Computed values

Task: estimate the r2SCAN result for As2GaIn2Sb (010) in Imm2 (6.4 Å thick).
Answer: EA 4.2 eV

Task: estimate the vdW-DF2 result for a free-standing 2D crystal of S2Se2SnV in C2/m (layer count 2).
Answer: magnetic moment per atom 0.2 Bohr magnetons per atom

Task: estimate the PBE result for IrO4Ti (010) in P2_1/c (4.8 Å thick).
Answer: electron work function 6.0 eV

Task: estimate the PBE result for O6Sr2TiZr (100) in I4/m (11.4 Å thick).
Answer: EA 3.1 eV

Task: estimate the PBE result for CrO3Sb in R32.
Answer: magnetic moment per atom 0.6 Bohr magnetons per atom

Q: What does PBE give for beta-N4Si3 (0001) in P6_3/m (5.8 Å thick)?
A: The VBM depth below vacuum is 6.2 eV.

Q: What does PBE give for the (010) surface of Sc3AlN4 in C2/m (4.7 Å film)?
A: The mean distance to the closest neighbouring atom is 2.018 angstrom, the slab thickness between the outermost nuclei is 3.099 angstrom and the smallest interatomic separation is 1.854 angstrom.

Q: What does LDA give for CaMoO4 in I41/a?
A: The calculated maximum bandgap in the neighbourhood of the Fermi energy is 3.352 eV and the calculated E_gap (HOMO-LUMO) is 3.352 eV.
In the lab, it shows a band gap of 3.87 eV (powder, optical band gap).

Task: estimate the LDA result for a free-standing 2D crystal of MoSe4W in C2/m (1L nanosheet) (remark: doubtful: it includes the strain energy of another functional's geometry).
Answer: formation enthalpy -0.6 eV/atom

Task: estimate the SCAN result for Se substituting for N (next to 3 Ge) in Ge3Si3N8 in R3 (1 in 16) (remark: doubtful).
Answer: total magnetic moment per cell 0.494 μB and maximum local spin moment 0.041 μB

Q: What does PBE+D3 give for an I-on-Se substitution (next to 3 Cd and 1 Zn) in CdSe2Zn in P3m1 (substitution level 1/18) (remark: doubtful: it includes the strain energy of another functional's geometry)?
A: The substitution energy is 1.2 eV.

Q: What does AM05 give for N4Nb3Ta in C2 (remark: doubtful)?
A: The CBM effective mass is 0.46 mₑ.